When Ti4GaCuZn6 (P2/c) (2 + 2 superlattice) is calculated with GGA-PBEsol, the magnetization M is 0.3 μB per atom.

In experiments on CuAl2 (I4/mcm), the volume is 14.96 Å³/atom (diffraction). When fluorite-type CuAl2 (Fm-3m) is calculated with r2SCAN meta-GGA, the atomic volume is 16 Å^3/atom.

When an isolated sheet of TaNbCSe$_{2}$ (2L, θ = 180°, Se atop C) is calculated with rev-vdW-DF2 (remark: doubtful), the WF is 5.2 eV.

When Fe$_{4}$Pt$_{6}$CoNi (P4/mmm) (superlattice with 1/1 periodicity) is calculated with v2-sregTM, the mean density of states in a window of roughly ±0.4 eV centred on E$_{F}$ is 0.843 states/eV per atom, the spin polarization ratio near the Fermi energy is -46.94 % and the maximum local spin moment is 3.016 μ_B.

When TiBrClI$_{2}$ (Cmmm) (superlattice with 2/2 periodicity) is calculated with HSE06+D3, the theoretical density is 4.191 g/cc, the average nearest-neighbor distance is 2.506 Å, the a is 8.537 Å, the b is 9.891 Å, the c lattice constant is 15.65 Å and the ⟨d$_{NN}$⟩ for Br is 2.393 Å.

We ran revTPSS on NbPt (Pmma) (remark: doubtful: it includes the strain energy of another functional's geometry) and found that its heat of formation is -0.7 eV atom⁻¹.

We ran OFR2 on samarium oxide bromide (P4/nmm) and found that its magnetization M is 1.7 μB per atom.

When CsKBa2Sb2 (P-3m1) (1 + 1 superlattice) is calculated with LMBJ, the effective mass of electrons is 0.43 m_e.

When LaAg$_{2}$Pb$_{2}$ (I4/mmm) is calculated with SCAN (remark: doubtful: it includes the strain energy of another functional's geometry), the heat of formation is -0.3 eV atom⁻¹.

When Cu2As2SeS (Pmc21) (1 + 1 superlattice) is calculated with MACE-MPA-0 (machine-learned potential), the Voigt–Reuss–Hill shear modulus is 19.62 GPa, the Young's modulus E in the Hill approximation is 52.57 GPa, the highest phonon frequency at q = 0 for the cell used in the calculation is 291.7 1/cm, the Hill-averaged Poisson ratio is 0.339, the longitudinal sound velocity v$_{l}$ (polycrystalline) is 3.982 km/s and the v$_{t}$ (polycrystal) is 1.964 km/s.

Measurements on MoNi3 (Pmmn) find a volume of 11.90 Å³/atom (diffraction). When MoNi3 (P4/mmm) is calculated with r2SCAN meta-GGA (remark: doubtful), the atomic volume is 12 Å^3/atom.

We ran r2SCAN meta-GGA on Si$_{2}$SnGe (P$\bar{4}$m2) (superlattice with 1/1 periodicity) and found that its atomic volume is 24 Å^3/atom.

When TaNbB$_{4}$ (P6/mmm) (superlattice with 2/2 periodicity) is calculated with GGA-PBEsol, the compression modulus is 310 GPa.

When PbTiS$_{3}$ (Pm$\bar{3}$m) is calculated with GGA-PBEsol, the atomic volume is 21 Å^3/atom.

We ran GGA-PBEsol on RbAlAs (C2/m) and found that its directionally averaged hole effective mass (harmonic mean) is 0.412 m_e.

When Zr4Pt4SiGe3 (Pm) is calculated with r2SCAN meta-GGA, the a is 6.684 Å, the b is 3.966 Å, the c lattice constant is 7.670 Å, the theoretical density is 11.36 g/cc, the average nearest-neighbor distance is 2.599 Å and the lattice angle β of the conventional cell is 90.31 deg.

We ran HISS on Zr$_{2}$PtCo$_{3}$Ge$_{4}$ (P$\bar{4}$m2) and found that its atomic volume is 15 Å^3/atom.

When Sc2AuCd (P4/mmm) is calculated with SevenNet-l3i5 (machine-learned potential), the compression modulus is 74 GPa.

When CuHg$_{2}$GaSe$_{2}$S$_{2}$ (Cm) (superlattice with 2/2 periodicity) is calculated with N12-SX, the calculated band gap is 0.7 eV.

We ran SCAN+rVV10 on Fe$_{4}$Ti$_{2}$SiGe (P4/nmm) (superlattice with 2/2 periodicity) (remark: doubtful: it includes the strain energy of another functional's geometry) and found that its heat of formation is -0.6 eV atom⁻¹.

We ran r2SCAN meta-GGA on CrMnAsP (P2$_{1}$) (superlattice with 2/2 periodicity) (remark: doubtful: it includes the strain energy of another functional's geometry) and found that its heat of formation is -0.3 eV atom⁻¹.

We ran SG4 on MgAs$_{2}$ (I4$_{1}$22) (remark: doubtful) and found that its orientationally averaged electronic relative permittivity ε$_{r}$,∞ is 12.47 and its directionally averaged long-wavelength refractive index is 3.531.

We ran GGA-PBEsol on Pd$_{2}$S (P6$_{3}$/mmc) and found that its mean density of states in a window of roughly ±0.4 eV centred on E$_{F}$ is 0.562 states/eV per atom, its Voigt–Reuss–Hill shear modulus is 34.79 GPa, its Young's modulus E in the Hill approximation is 97.20 GPa, its elastic modulus C$_{11}$ is 175.9 GPa, its elastic modulus C$_{12}$ is 142.0 GPa and its elastic modulus C$_{13}$ is 139.7 GPa.

We ran HSE06 hybrid DFT on BaSr$_{2}$TeSe$_{2}$ (Cc) and found that its atomic volume is 35 Å^3/atom.